Simulation summary

β-MoGe2 (I4/mmm), +1% biaxial strain in the (001) plane by PW91 → cell volume per atom 15.8 Å^3/atom; vs experiment: unstrained MoGe2 (Pnma): volume = 15.65 Å³/atom (diffraction)
ScVGaAs (Pmn2$_1$), at 8 GPa by PBEsol → cell volume per atom 15.2 Å^3/atom
strontium sulphite (P2$_1$/m) by SevenNet-l3i5 (machine-learned potential) → cell volume per atom 14.9 Å^3/atom
β-elemental gallium by PBE → cell volume per atom 19.2 Å^3/atom; vs experiment: volume = 18.54 Å³/atom (248 K, diffraction)
beta-MgCl2 (P-3m1) by r2SCAN+rVV10 → cell volume per atom 22.1 Å^3/atom; vs experiment: volume = 22.68 Å³/atom (diffraction)
ordered Ge$_{0.5}$Si$_{0.5}$O$_2$ (P6$_3$), at 12 GPa by PBEsol → cell volume per atom 13.8 Å^3/atom
Ga4P3As (Amm2) by GFN1-xTB (tight binding) → cell volume per atom 22.8 Å^3/atom
diyttrium trichloride (C2/m), +3.6% biaxial strain in the (001) plane by PBE → cell volume per atom 28.6 Å^3/atom